* CrO2 (Pnma): r2SCANh calculated band gap 0.59 eV
* double perovskite Ba₂ScSbO₆: DD-RSH-CAM with spin-orbit coupling calculated band gap 6.94 eV [observed: band gap 4.2 eV (powder, diffuse reflectance)]
* perovskite gadolinium orthochromite: r2SCAN calculated band gap 2.49 eV [observed: optical gap 3.21 eV (from a Tauc plot for a direct gap, at an unstated temperature, by diffuse reflectance, on a powder)]
* pseudobrookite Sc₂TiO₅: DD-RSH-CAM calculated band gap 6.50 eV
* NaAu(SeO₃)₂ (P1̄): HSE06 calculated band gap 3.59 eV
* (H₃O)₄RhHfF₁₂ (P1̄): HSE06 calculated band gap 2.51 eV
* Zn₂Ge₃O₈ (P4₃32): r2SCAN calculated band gap 3.35 eV
* MnCo5Al2 (P4/mmm): r2SCAN calculated band gap 0.00 eV
* CsBiMgSe3 (Cmcm): HSE06 calculated band gap 1.57 eV
* LaCu2O4 (C2/c): HSE06 calculated band gap 2.08 eV
* VCuAl₂ (P4/mmm): r2SCAN calculated band gap 0.00 eV
* YAs (yttrium monoarsenide) (F4̄3m): r2SCAN+rVV10 calculated band gap 1.85 eV
* CaTi₃N (P4/mmm): HSE06 calculated band gap 0.00 eV
* MgCdSi₂As₄ (I4̄): HSEsol calculated band gap 1.78 eV
* rhombohedral potassium metaniobate (R3m): G0W0 with spin-orbit coupling calculated band gap 3.92 eV
* Gd₄PdO₇ (P1̄): HSE06 calculated band gap 2.85 eV
* SrTiN₂ (P4/nmm): r2SCANh calculated band gap 1.86 eV [observed: band gap 1.63 eV (polycrystal, optical absorption edge)]
* Ag8Zn4MnSc3F28 (Pm): r2SCANh calculated band gap 2.38 eV
* Mg₃Au₂Sn (P4/mmm): r2SCAN calculated band gap 0.00 eV
* La₂MgRhO₆ (P2₁/c): HSE06 calculated band gap 1.50 eV
* KNaTiO₃ (C2/c): HSE06 calculated band gap 5.48 eV
* Cu8Ir(BC2N2)(BC4N4)7(CN)N (P1): HSE06 calculated band gap 1.70 eV
* IrPTe (Pbca): HSE06 calculated band gap 1.53 eV
* Sr₂₄Nb₁₅O₆₀(SeO₄) (R3m): HSE06 calculated band gap 2.41 eV